Computed values

* CaGa2P2 (space group P63/mmc): r²SCAN+rVV10 magnetization M 0.0 μB/atom
* X2-Sc2SiO5 (space group C2/c): r²SCAN0 calculated direct gap E_g^dir 7.60 eV, density ρ 3.55 g/cm³, E_hull (compound itself excluded from the hull) 16 meV/atom; vs lab value: density = 3.49 g/cm³
* willemite-type GeO4Zn2: HSE06 calculated direct gap E_g^dir 4.07 eV; vs lab value: band gap = 4.68 eV
* AlHf2Nb (space group Cmcm): the Boltzmann equation for a metal (r²SCAN, scaled by Ziman's formula, with PBEsol's spin-orbit correction) electrical resistivity due to phonon scattering at 77 K in the Ziman approximation, using r2SCAN with any correction for spin-orbit interaction 15.55 μΩ-cm
* PtTe2 (space group P-3m1): the bands' velocities (r²SCAN, with PBEsol's spin-orbit correction) ħω_p (r²SCAN) 3.39 eV; vs lab value: plasma energy = 3.43 eV (in the basal plane, at 10 K, from infrared reflectivity, on a single crystal)
* Li4Mo3O8 (space group C2): HSE06, on the structure from r²SCAN+U high-frequency dielectric constant ε_∞ 5.03
* Nb5O15Sr4(40-1) slab (space group C2/m): r2SCAN surface energy γ 1.2 J/m^2
* NiSn2Sr(100) slab (space group Cmcm), spin polarisation off: r²SCAN+rVV10 work function Φ 3.6 eV
* Ba3O9W2 (space group R-3c): r2SCAN magnetization M 0.0 μB/atom
* Co2GeTi (space group F-43m): r2SCAN solar-weighted absorptance of a planar surface 45 %, T_vis (daylight, 10 nm thick film) 24 %, localised surface plasmon Q factor (−ε_1/ε_2) for 633 nm light 0.00, 633 nm reflectivity 52 %, imaginary part of the interband dielectric function averaged over 800–2500 nm 34.7, spectrally averaged (700–1350 nm) volume-normalised absorption of a small nanosphere in water 3.4 μm² per μm³
* AgHg2GaS4 (space group I-42m): vdW-DF-cx density ρ 6.27 g/cm³, E_hull (compound itself excluded from the hull) 22 meV/atom
* In5Sb3SnTe (space group P1): r²SCAN+rVV10 density ρ 5.60 g/cm³, E_hull (compound itself excluded from the hull) 10 meV/atom, atomization energy per atom 2.96 eV/atom
* Nd4Sb3 (space group I-43d): r2SCAN bulk resistivity at room temperature 141 μΩ-cm
* Ag2ZnSnTe3Se (space group Cm): PBEsol bulk modulus B_0 49 GPa
* Ni2O8P2Sr(-111) slab (space group P-1): r²SCAN+U surface energy γ 0.7 J/m^2
* AuCuS3 (space group C2/c): r2SCAN average volume per atom 22 Å^3/atom
* Sr3Zr2O7 (space group Cmc21): r2SCAN average volume per atom 15 Å^3/atom
* B4Ba2Se13 (space group P21/c): r2SCAN shear modulus 12 GPa, E-modulus 31 GPa
* Nb2PtTe6 (space group C2/m): r²SCAN+D4 shear modulus 15 GPa, E-modulus 39 GPa
* Mg2Sc3Zr (space group P4/mmm): r²SCAN+rVV10 shear modulus 34 GPa, E-modulus 85 GPa
* Mn6Sn6Y(20-21) slab (space group P6/mmm): r2SCAN surface energy γ 0.9 J/m^2
* BiOSc2 (space group P4/nmm): r²SCAN+rVV10, with independent particles 193 nm k value of the film 1.93, optical constant n of the film at a wavelength of 193 nm 1.40, thickness for OD 3 at 193 nm 57 nm
* B2NbW (space group Amm2): r2SCAN average volume per atom 11 Å^3/atom
* Fe7Mn6(01-12) slab (space group R-3m): r2SCAN work function Φ 4.2 eV